Calculated properties

In experiments on YNi2Si2 (I4/mmm), the volume is 14.97 Å³/atom (diffraction).
Q: What does DFT-PBEsol give for YNi₂Si₂ [No. 139]?
A: The volume per atom is 14.6 Å^3/atom.

Task: estimate the rev-vdW-DF2 result for η-Cu2In [P63/mmc].
Answer: volume per atom 15.2 Å^3/atom

Task: estimate the DFT-PBE result for WMoO6 [P4mm] (+1% biaxial strain in the (001) plane).
Answer: volume per atom 14.6 Å^3/atom

Task: estimate the DFT-PBEsol result for Co₂AgPd [No. 10] (uniaxial strain ∥ [001]: +1%).
Answer: volume per atom 13.2 Å^3/atom